Ni₇Al (space group I4/mmm) by DFT (PBEsol) -> magnetization M 0.3 Bohr magnetons per atom
MnCo2Ge (space group Fm-3m) by HISS -> magnetization M 2.0 Bohr magnetons per atom [expt.: saturation moment per atom 1.25 μB (polycrystal, 4.2 K, magnetisation at 70 kOe)]
MnGaAl (space group P42/mmc) by AM05 -> magnetization M 0.4 Bohr magnetons per atom
MnAl₄ (space group Im3̄m), using the MnGa₄ cell parameters by DFT-LDA -> magnetization M 0.0 Bohr magnetons per atom
Mn₂ReFeB₄ (space group Pm) by DFT (PBEsol) -> magnetization M 0.7 Bohr magnetons per atom
YMn2Si2 (space group Fmmm) by HSE06 hybrid DFT -> magnetization M 1.6 Bohr magnetons per atom
Fe3Ge (space group Fm-3m), +1% biaxial strain in the (110) plane by DFT (PBEsol) -> magnetization M 1.3 Bohr magnetons per atom [expt.: unstrained Fe3Ge (Fm-3m): saturation moment per atom 1.323 μB (saturation magnetisation)]
gamma′-TiCo₃, +2.4% (110) biaxial strain by BLYP+SOC -> magnetization M 0.7 Bohr magnetons per atom
Na₂RuI₆ (space group R3̄) by rVV10 -> magnetization M 0.2 Bohr magnetons per atom
NbVIr₂O₈ (space group Immm) by SCAN -> magnetization M 0.1 Bohr magnetons per atom
CrGaNbVO8 (space group Cm) by r2SCAN meta-GGA -> magnetization M 0.2 Bohr magnetons per atom
monoclinic wolframite-type CuWO₄, +3% equibiaxial strain in (010), other strain components zero by r2SCAN meta-GGA (remark: not the ground state) -> magnetization M 0.2 Bohr magnetons per atom